Calculated properties

crystal  symmetry  system  experimental value  theory  remark  computed E_g [eV]
AsClMg2  R3m  +3% biaxial strain in (0001), no Poisson relaxation  -  HSE06  -  0.65
GeBi2STe3  -  sheet  -  PBE  -  0.19
MgZn2S3  Cc  +5.4% shear strain between [001] and [010]  -  HSE06@PBE  -  3.70
C4Si3Sn  Amm2  -  -  HSE06@PBE  -  1.68
P2S2Se  -  atomically thin sheet, using the As2SeS2 cell parameters  -  HSE06  -  3.18
Ag2ClI  R-3m  -  -  PBE  -  0.64
BiSbSe3  -  atomically thin sheet, uniaxial strain ε_xx = +1%, x ∥ shortest lattice vector  -  HSE06@PBE  -  1.07
GaAlN2  P3m1  +1.5% biaxial strain in the (0001) plane  -  GW (G0W0@PBE)  -  3.68
Hf2N5Ti3  C2/m  -1% isotropic strain within the (001) plane  -  r2SCAN  -  0.00
Hf2O8TiZr  C222  -  -  GW (G0W0@PBEsol)  -  4.91
Cr2O7Rb2  C2/c  ε_[010] = +3%, uniaxial  -  PBE  -  2.75
InMo2Te8Zr2  Imm2  +1% isotropic strain within the (001) plane  -  PBE  -  0.00
Mo2S8TaW  Pmm2  ε_[100] = +2.4%, uniaxial  -  PBE+D3(BJ)  -  0.00
C2GeSi3  Cc  -  -  LDA  -  0.17
In3O6Sc  R3  -  -  LAK  -  2.84
TiMo2TaS8  Pmm2  -  -  LDA  -  0.00
PbSiAs2  R3m  +1.5% biaxial strain in the (0001) plane, other dimensions held  -  revPBE+D3(BJ)  -  0.00
sulvanite-type Cu3Se4Ta  -  ε_[111] = +1.6%, uniaxial  unstrained Cu3Se4Ta (P-43m): band gap 2.43 eV (powder, optical absorption)  LDA+U  -  1.62
InSn  C222  -  InSn (phase not stated): band gap 0 eV (a metal, no gap)  AM05  -  0.00
γ-N5P3  -  -3.6% strain along the [001] axis, no transverse cell relaxation  N5P3 (amorphous): optical gap 5.1 eV (film, approximate value)  optB88-vdW  -  2.77
CdSnZnO3  P4mm  -  -  LDA  -  0.00
GeSi3  P-4m2  -  -  GW (G0W0@PBE)  -  0.87
O3PbSn  Amm2  ε_[001] = -2%, uniaxial  unstrained O3PbSn (Fd-3m): band gap 2.8 eV (powder, UV-vis diffuse reflectance)  PBE  doubtful  1.10
Al3Co  Pm-3m  ε_[111] = -1.2%, uniaxial  -  LDA  -  0.00
Cu6Sn5  C2/c  +3% biaxial strain in (001), no Poisson relaxation  unstrained Cu6Sn5 (C2/c): band gap 0 eV (metallic, no gap)  r2SCAN  -  0.00
galena (PbS)  -  +1% isotropic strain within the (001) plane  unstrained PbS (Fm-3m): band gap 0.4 eV (298 K)  LDA  doubtful: the gap is so narrow that the bands may be crossed or inverted  0.05
RbH  Fm-3m  on the lattice of CsH  unstrained RbH (Fm-3m): band gap 4.91 eV (powder, optical transmission)  HSE06  -  3.59
Ga2O3  R-3c  using the Al2O3 cell parameters  unstrained Ga2O3 (α, corundum, R-3c): band gap 5.1 eV  PBE  -  3.94
MoSSe  P63mc  -  MoSSe (P3m1): band gap 1.96 eV (film, 1 layer, 13 K, scanning tunnelling spectroscopy)  HSE06@PBE  -  1.11
C3SiSn4  Pmm2  0.5 GPa  -  r²SCAN+rVV10  -  0.00
AlGa5P6  Cm  +1% isotropic strain within the (001) plane  -  GLLB-SC  -  2.49
Mo4Se5Te3  P3m1  +3.6% isotropic strain within the (0001) plane  -  PBE  -  0.00